Calculated properties

crystal & symmetry & case & method & result & expt. \\
\hline
α-titanium & P6_3/mmc & +1.5% uniaxial strain along [1-100] & MEAM (force field) & lowest zone-center optical phonon frequency (negative if imaginary) 170.8 cm^-1 & - \\
cadmium sulphide & P6_3mc & - & DFT (PBEsol) & lowest zone-center optical phonon frequency (negative if imaginary) 33.66 cm^-1 & - \\
ScPb2TaO6 & Amm2 & +3.6% biaxial strain in the (010) plane, other dimensions held & SevenNet-l3i5 (machine-learned potential) & lowest zone-center optical phonon frequency (negative if imaginary) 41.55 cm^-1 & - \\
BaAl2B2O7 & R32 & +3% biaxial strain in the (0001) plane & DFT (PBEsol) & lowest zone-center optical phonon frequency (negative if imaginary) 59.87 cm^-1; direction-averaged optical dielectric constant 2.540; orientationally averaged refractive index in the long-wavelength limit 1.594; birefringence Δn (n_e − n_o) -0.114 & unstrained BaAl2B2O7 (R32): electronic permittivity 2.3 (along c, square of the refractive index at the longest measured wavelength) \\
MoTe2 & - & sheet, -1% biaxial strain in its plane & DFT-LDA & lowest zone-center optical phonon frequency (negative if imaginary) 120.4 cm^-1 & - \\
TiMoN2 & P-6m2 & - & DFT (PBEsol) & lowest zone-center optical phonon frequency (negative if imaginary) 246.7 cm^-1 & - \\
rutile hafnia & P4_2/mnm & - & DFT (PBEsol) & lowest zone-center optical phonon frequency (negative if imaginary) 96.33 cm^-1; direction-averaged optical dielectric constant 4.723; orientationally averaged refractive index in the long-wavelength limit 2.173; birefringence Δn (n_e − n_o) 0.134 & HfO2 (phase not stated): electronic permittivity 4 (from refractive index squared), refractive index 1.95 (infrared) \\
Cu2NiPbS4 & I-4 & - & DFT (PBEsol) & lowest zone-center optical phonon frequency (negative if imaginary) 68.22 cm^-1 & - \\
Sr3Ir2S7 & C2/m & - & PET-OMat-S (machine-learned potential) & lowest zone-center optical phonon frequency (negative if imaginary) -146.9 cm^-1 & - \\
InAlO3 & R3m & +0.8% uniaxial strain along [0001] & SevenNet-l3i5+D3(BJ) (machine-learned potential) & lowest zone-center optical phonon frequency (negative if imaginary) 173.4 cm^-1 & - \\
AuZn & Fd-3m & on the lattice of LiZn & PET-OMat-S (machine-learned potential) & lowest zone-center optical phonon frequency (negative if imaginary) 136.5 cm^-1 & - \\
Ga7P2As5 & R3m & - & PET-OMAD-S (machine-learned potential) & lowest zone-center optical phonon frequency (negative if imaginary) 32.84 cm^-1 & - \\